Calculated properties

Cs2NiO12W3 (space group R32) by r2SCAN+U → formation enthalpy -2.00 eV per atom
Fe3Pt (space group P63/mmc) by r2SCAN → formation enthalpy -0.12 eV per atom
Ga8O28OsTi7 (space group P1) by HSE06 → formation enthalpy -2.37 eV per atom
GeS2 (space group I41/acd) by HSE06 → formation enthalpy -0.39 eV per atom [lab value: GeS2 (P21/c): formation enthalpy -125 kJ/mol (at 298 K, by fluorine bomb calorimetry)]
CuLi3S2 (space group I-42d) by HSE06 → formation enthalpy -1.17 eV per atom
Nb2TeSe3I4 (space group Pc) by r2SCAN+rVV10 → formation enthalpy -0.56 eV per atom
B1 CZr by r2SCAN → formation enthalpy -1.00 eV per atom [lab value: formation enthalpy -0.954 eV/atom (NaCl type, 298 K)]
Na8OS3 (space group I4/mmm) by SCAN → formation enthalpy -1.27 eV per atom
Fe4MnSi3 (space group Cmcm) by r2SCAN → formation enthalpy -0.30 eV per atom
Bi12RhTa2TcO28 (space group P1) by HSE06 → formation enthalpy -1.41 eV per atom
Co18Cu11IrNi14 (space group R-3m) by r2SCAN → formation enthalpy 0.01 eV per atom
GdNiO3 (space group Pnma) by r2SCAN+U → formation enthalpy -2.45 eV per atom